In3GaO6 (Ia-3)
functional: r²SCAN
remark: without LO-TO splitting
highest optical phonon frequency at Γ: 641 cm^-1

Ba5Si8O21 (C2/c)
functional: r2SCAN0
remark: without LO-TO splitting
highest optical phonon frequency at Γ: 1224 cm^-1

brownmillerite dicalcium aluminate
functional: r²SCAN
remark: without LO-TO splitting
highest optical phonon frequency at Γ: 825 cm^-1

Hf2Sr3O7 (Ccce)
functional: PBE0
remark: without LO-TO splitting
highest optical phonon frequency at Γ: 826 cm^-1

Sn2TiO4 (P4_2/mbc)
functional: r²SCAN
remark: without LO-TO splitting
highest optical phonon frequency at Γ: 653 cm^-1

SnMn2CdO6 (R3)
functional: r²SCAN
remark: without LO-TO splitting
highest optical phonon frequency at Γ: 602 cm^-1

CuZn2GaS4 (I-42m)
functional: r²SCAN
remark: without LO-TO splitting
highest optical phonon frequency at Γ: 354 cm^-1

zinc-blende aluminum arsenide (F-43m)
functional: r²SCAN
remark: without LO-TO splitting
highest optical phonon frequency at Γ: 358 cm^-1
experiment: highest zone-centre phonon 363 cm⁻¹ (zinc blende, Raman)

In2W3O12 (Pbcn)
functional: HSE06
remark: without LO-TO splitting
highest optical phonon frequency at Γ: 1055 cm^-1

AlCd2AgS4 (I-42m)
functional: r2SCANh
remark: without LO-TO splitting
highest optical phonon frequency at Γ: 433 cm^-1

Ca2GeO4 (Pnma)
functional: PBE0
remark: without LO-TO splitting
highest optical phonon frequency at Γ: 762 cm^-1

ZnAg2SiO4 (Pc)
functional: r2SCAN+rVV10
remark: without LO-TO splitting
highest optical phonon frequency at Γ: 937 cm^-1

WZnN2 (P6_3mc)
functional: r2SCANh
remark: without LO-TO splitting
highest optical phonon frequency at Γ: 896 cm^-1

scheelite-type calcium molybdate
functional: HSE06
remark: without LO-TO splitting
highest optical phonon frequency at Γ: 927 cm^-1
experiment: highest zone-centre phonon 877 cm⁻¹ (Raman spectroscopy)

ZrHf3O8 (I-42m)
functional: r²SCAN
remark: without LO-TO splitting
highest optical phonon frequency at Γ: 718 cm^-1

Sr2Ge3O8 (P2_1/c)
functional: r2SCAN0
remark: without LO-TO splitting
highest optical phonon frequency at Γ: 952 cm^-1

ZnMgSi2P4 (I-4)
functional: HSEsol
remark: without LO-TO splitting
highest optical phonon frequency at Γ: 501 cm^-1

rutile GeO2 (P42/mnm)
functional: HSE06
remark: without LO-TO splitting
highest optical phonon frequency at Γ: 866 cm^-1
experiment: highest zone-centre phonon 870 cm⁻¹ (rutile, single crystal, B2g, Raman)

stannite-type silver zinc tin sulfide
functional: HSEsol
remark: without LO-TO splitting
highest optical phonon frequency at Γ: 354 cm^-1

ZnNa2GeO4 (Pc)
functional: r2SCANh
remark: without LO-TO splitting
highest optical phonon frequency at Γ: 792 cm^-1

ZrBiO4 (P-1)
functional: r2SCANh
remark: without LO-TO splitting
highest optical phonon frequency at Γ: 735 cm^-1

SnIn10S14 (Pm)
functional: r²SCAN
remark: without LO-TO splitting
highest optical phonon frequency at Γ: 332 cm^-1

Pt2Y2O7 (Fd-3m)
functional: HSE06
remark: without LO-TO splitting
highest optical phonon frequency at Γ: 729 cm^-1

lead borophosphate (PbBPO5) (P3_121)
functional: r2SCANh
remark: without LO-TO splitting
highest optical phonon frequency at Γ: 1190 cm^-1

V2HoCaO6 (Pc)
functional: r2SCAN+U
remark: without LO-TO splitting
highest optical phonon frequency at Γ: 661 cm^-1

3R-cuprous ferrite
functional: r2SCAN+U
remark: without LO-TO splitting
highest optical phonon frequency at Γ: 684 cm^-1
experiment: highest zone-centre phonon 692 cm⁻¹ (delafossite 3R rhombohedral, single crystal, 300 K, polarized micro-Raman)

BiNiO5As (P-1)
functional: r2SCAN+U
remark: without LO-TO splitting
highest optical phonon frequency at Γ: 841 cm^-1

Al3Ba3N5 (P-1)
functional: r²SCAN
remark: without LO-TO splitting
highest optical phonon frequency at Γ: 742 cm^-1

Al2ZnGeN4 (Pmn2_1)
functional: r²SCAN
remark: without LO-TO splitting
highest optical phonon frequency at Γ: 787 cm^-1

strontium aluminate (SrAl2O4) (C2)
functional: r2SCAN+rVV10
remark: without LO-TO splitting
highest optical phonon frequency at Γ: 926 cm^-1

GaMg2SbN4 (Pmn2_1)
functional: r²SCAN
remark: without LO-TO splitting
highest optical phonon frequency at Γ: 710 cm^-1

Ca3SrO4 (Pm-3m)
functional: r2SCAN0
remark: without LO-TO splitting
highest optical phonon frequency at Γ: 417 cm^-1